{"compound": "Mo2SSe3", "space_group": "P3m1", "method": "PBE+D3(BJ)", "volume [Å³ per atom]": 19.1}
{"compound": "PbSb2Te4", "system": "freestanding sheet", "method": "DFT (r2SCAN)", "ionization potential [eV]": 5.27}
{"compound": "orthorhombic HgMg5O6", "space_group": "Cmmm, orthorhombic", "system": "at 5 GPa", "method": "DFT-PBEsol", "volume [Å³ per atom]": 10.2}
{"compound": "orthorhombic TaTiLaO6", "space_group": "Pna21, orthorhombic", "system": "-2.25% biaxial strain in the (001) plane", "method": "DFT-PBE", "volume [Å³ per atom]": 12.5}
{"compound": "monoclinic GaScY6N8", "space_group": "P2/m, monoclinic", "system": "+1.2% biaxial strain in the (001) plane", "method": "DFT-PBEsol", "remark": "doubtful: the gap is so narrow that the bands may be inverted", "mean electron effective mass [electron masses]": 0.19}
{"compound": "hexagonal SiC", "space_group": "P-6m2, hexagonal", "method": "WC", "remark": "doubtful: it includes the strain energy of another functional's geometry", "energy relative to the P63mc (form 1) structure [meV/atom]": 1272}
{"compound": "tetragonal AlGa2As2Sb", "space_group": "I-4m2, tetragonal", "system": "+0.5% biaxial strain in the (001) plane", "method": "DFT-PBEsol", "energy relative to the unstrained cell [meV/atom]": 0.373, "mean in-plane stress, positive in tension [GPa]": 0.494}
{"compound": "MgZn3O4", "space_group": "I-42m", "system": "+1.5% biaxial strain in the (001) plane", "method": "DFT-PBEsol", "energy relative to the unstrained cell [meV/atom]": 1.328, "mean in-plane stress, positive in tension [GPa]": 1.276}
{"compound": "monoclinic Zr2HfO6", "space_group": "C2, monoclinic", "method": "revPBE", "formation energy [eV per atom]": -3.16}
{"compound": "tetragonal Pb2Hf2Ca", "space_group": "P4/nmm, tetragonal", "method": "MACE-MPA-0 (machine-learned potential)", "lowest optical phonon at the zone centre (negative if imaginary) [cm⁻¹]": 27.81}
{"compound": "monoclinic Mo4SSe5Te2", "space_group": "Pm, monoclinic", "system": "-2.25% uniaxial strain along [010], other dimensions held", "method": "PBE+rVV10L", "theoretical band gap [eV]": 0.44}
{"compound": "cubic HfV2Si", "space_group": "Fm-3m, cubic", "method": "r²SCAN+rVV10", "remark": "doubtful", "density of states within about 0.2 eV of the Fermi level [states/eV per atom]": 0.844, "mean Fermi velocity [10⁵ m/s]": 2.061}
{"compound": "trigonal GaInSb2", "space_group": "P3m1, trigonal", "system": "-3% uniaxial strain along [1-100]", "method": "DFT-PBE", "remark": "without LO-TO splitting", "highest zone-center phonon frequency [cm⁻¹]": 199}
{"compound": "NaCu3O2", "space_group": "R-3m", "method": "r²SCAN+D4", "hole mass (harmonic mean over directions) [m_e]": 0.806}
{"compound": "trigonal Se", "space_group": "P3221, trigonal", "system": "-0.75% uniaxial strain along [11-20]", "method": "rev-vdW-DF2", "remark": "doubtful: it relaxed to a cell whose proportions differ from the given one's by over 8%", "volume [Å³ per atom]": 25.1, "experiment": "unstrained Se (P3121): volume 27.26 Å³/atom (diffraction)"}
{"compound": "stannite-type SnMnCu2S4", "system": "+0.75% biaxial strain in the (001) plane", "method": "PET-OMat-S (machine-learned potential)", "energy relative to the unstrained cell [meV/atom]": 0.525, "mean in-plane stress, positive in tension [GPa]": 0.542}
{"compound": "CoPdNi2Si8", "space_group": "Cm", "system": "+1.6% biaxial strain in the (001) plane, other dimensions held", "method": "MACE-MPA-0 (machine-learned potential)", "energy relative to the unstrained cell [meV/atom]": 6.962, "mean in-plane stress, positive in tension [GPa]": 4.765}
{"compound": "orthorhombic MoHfSi", "space_group": "Ima2, orthorhombic", "method": "PET-OMAD-S (machine-learned potential)", "bulk modulus [GPa]": 170}
{"compound": "trigonal Hg2SSe", "space_group": "P3m1, trigonal", "method": "DFT-PBE", "remark": "doubtful", "elastic constant C44 [GPa]": 12.41, "Poisson's ratio (Hill average)": 0.363, "longitudinal speed of sound in a polycrystal [km/s]": 2.948, "transverse speed of sound in a polycrystal [km/s]": 1.365, "elastic Debye temperature [K]": 149.2}
{"compound": "Sr2Pb2O3S", "space_group": "Fmm2", "method": "r²SCAN+rVV10", "hole mass (harmonic mean over directions) [m_e]": 0.329}
{"compound": "monoclinic Pb8Se7Te", "space_group": "C2/m, monoclinic", "system": "-1% biaxial strain in the (100) plane", "method": "MACE-MPA-0 (machine-learned potential)", "energy relative to the unstrained cell [meV/atom]": 1.140, "mean in-plane stress, positive in tension [GPa]": -0.593}
{"compound": "orthorhombic Ta3CN2", "space_group": "Amm2, orthorhombic", "method": "revPBE", "remark": "doubtful: the average over energy may be far from the value at the Fermi level itself, and can even change the other way", "density of states within about 0.2 eV of the Fermi level [states/eV per atom]": 0.221}
{"compound": "tetragonal SnCdO2", "space_group": "P4/nmm, tetragonal", "system": "at 1.5 GPa", "method": "rVV10", "volume [Å³ per atom]": 16.4}
{"compound": "monoclinic ZrCl4", "space_group": "P2/c, monoclinic", "method": "PBE+D3(BJ)", "theoretical band gap [eV]": 3.58}